[N12] Zn2SiO4-III, +3% shear, axes [001] and [010]: calculated min. direct gap = 3.312 eV; vs measured: unstrained Zn2SiO4 (willemite, R-3): band gap = 5.4 eV
[HSE06 hybrid DFT] Ga2ZnMgBa (space group F222): volume = 24.2 Å3/atom
[PET-OMat-S (machine-learned potential)] HgBaS2 (space group R-3m): C44 = 1.52 GPa, Poisson's ratio from the Hill-averaged bulk and shear moduli = 0.420
[PET-OMAD-S (machine-learned potential)] InAgMg (space group F-43m): G_Hill = 13.42 GPa, E_VRH = 37.24 GPa, C11 = 70.73 GPa, C12 = 47.72 GPa, C44 = 14.86 GPa, Poisson's ratio from the Hill-averaged bulk and shear moduli = 0.388
[ωB97X] K2O (space group P4_2/mnm): volume = 25.9 Å3/atom; vs measured: K2O (Fm-3m): volume = 22.22 Å³/atom (diffraction)
[GGA-PBEsol] Sr5BaO6 (space group C2/m) (remark: doubtful): hole eff. mass (directional harmonic avg.) = 1.092 m_0
[PET-OMat-S (machine-learned potential)] PbSn3Co2 (space group Fmm2), at 2 GPa (remark: without LO-TO splitting): highest Γ-point phonon frequency = 210 cm⁻¹
[TASK] ZrMnF6 (space group R-3) (remark: doubtful): conduction-band effective mass = 2.86 m_0